Simulation summary

CoCuAl3 (space group I4mm) by PBEsol → average DOS within approximately ±0.2 eV of the Fermi level 0.523 states/eV per atom
C12H20CoN2O12 (space group C2/m) by r2SCAN+rVV10 (remark: without LO-TO splitting) → highest-frequency Γ mode without LO–TO splitting 3541 cm⁻¹
AlZnAsSe (space group R3m) by PBEsol (remark: without LO-TO splitting) → highest-frequency Γ mode without LO–TO splitting 363 cm⁻¹
FeNi8Ag2 (space group C2/m) by EAM (force field) → frequency of the lowest Γ-point optical mode (negative values denote imaginary frequencies) 95.45 cm⁻¹
LuScNb2Si2 (space group Ima2) by PBEsol → volume 18.6 Å3/atom
CoMnGe (space group P63/mmc) by SOGGA → calculated VBM–CBM gap 0.00 eV
Zr4Si2CN (space group P-3m1), on the lattice of Ti4Si2CN by PBEsol → second-order elastic constant C33 605.7 GPa, second-order elastic constant C44 263.0 GPa, νH 0.322, longitudinal wave speed cL in a polycrystal 8.917 km/s, shear sound speed (polycrystalline) 4.569 km/s, Debye temperature (elastic) 660.1 K
NiAlO3 (space group R3c) by r2SCAN → average DOS within approximately ±0.2 eV of the Fermi level 0.186 states/eV per atom, G_VRH 114.6 GPa, Hill-averaged Young's modulus 297.2 GPa, second-order elastic constant C11 406.6 GPa, second-order elastic constant C12 180.5 GPa, second-order elastic constant C13 152.4 GPa
Co5Hf (space group F-43m) by LAK → average DOS within approximately ±0.2 eV of the Fermi level 0.966 states/eV per atom, spin polarization P close to the Fermi level -53.30 %, highest spin moment of any atom 1.980 μB
W (space group Fd-3m) by HSE06 → calculated VBM–CBM gap 0.00 eV; vs expt.: W (Im-3m): band gap 0 eV (a metal, no gap)
Ba3CaTe2Se2 (space group Ima2) by HSE06 → volume 37.2 Å3/atom
Ni2CoTi (space group P4/mmm) by LDA (remark: doubtful: it includes the strain energy of another functional's geometry) → E_form -0.45 eV atom⁻¹
Co3Si (space group Pm-3m), FM by PBEsol → cell length a 3.437 Å, density 8.382 g cm⁻³, average nearest-neighbour interatomic distance 2.430 Å
C4H8N2O3 (space group P21), at 2 GPa by DSH → calculated minimum direct energy gap 8.642 eV
Ga8P3Sb5 (space group P3m1) by PET-OMAD-S (machine-learned potential) → bulk elastic modulus 57 GPa
Fe4ReY (space group F-43m) by PBEsol+DMFT → largest paramagnetic-state d-shell local moment at long times 1.450 μB, highest instantaneous on-site magnetic moment of the d electrons 2.257 μB, QP mass enhancement 2.953
HgAg2SiS4 (space group Pmn21) by HSE06 → E_form -0.43 eV atom⁻¹
FeNaP (space group P4/nmm), at 1.5 GPa by OFR2 → average DOS within approximately ±0.2 eV of the Fermi level 0.397 states/eV per atom
Al5Mn2Sc (space group I4/mmm), (001) plane strained biaxially by +1.6%, remaining dimensions unchanged by r2SCAN → average nearest-neighbour interatomic distance 2.668 Å, minimum first-shell distance around Al 2.606 Å, longest center-to-vertex distance in the Al coordination polyhedron 2.941 Å
ReKF6 (space group Fm-3m), +2% strain applied along the [110] axis by WC → spin polarization P close to the Fermi level 100 %, highest spin moment of any atom 1.373 μB
Ge (space group C2/m) by PET-OMat-S (machine-learned potential) (remark: without LO-TO splitting) → highest-frequency Γ mode without LO–TO splitting 290 cm⁻¹; vs expt.: Ge (diamond, Fd-3m): highest zone-centre phonon 300.7 cm⁻¹ (single crystal, 298 K, Raman scattering)
trirutile Ta2ZnO6, +0.5% biaxial strain parallel to (100) by MACE-MPA-0 (machine-learned potential) → volume 11.9 Å3/atom; vs expt.: unstrained Ta2ZnO6 (Pbcn): volume 11.32 Å³/atom (diffraction)
Cu2HgGa2S5 (space group Cm) by MACE-MPA-0 (machine-learned potential) → G_VRH 24.97 GPa, Hill-averaged Young's modulus 66.20 GPa, νH 0.325, longitudinal wave speed cL in a polycrystal 4.377 km/s, shear sound speed (polycrystalline) 2.227 km/s, Debye temperature (elastic) 270.6 K
V3Mg2O8 (space group C2/m) by HSE06 → E_form -2.68 eV atom⁻¹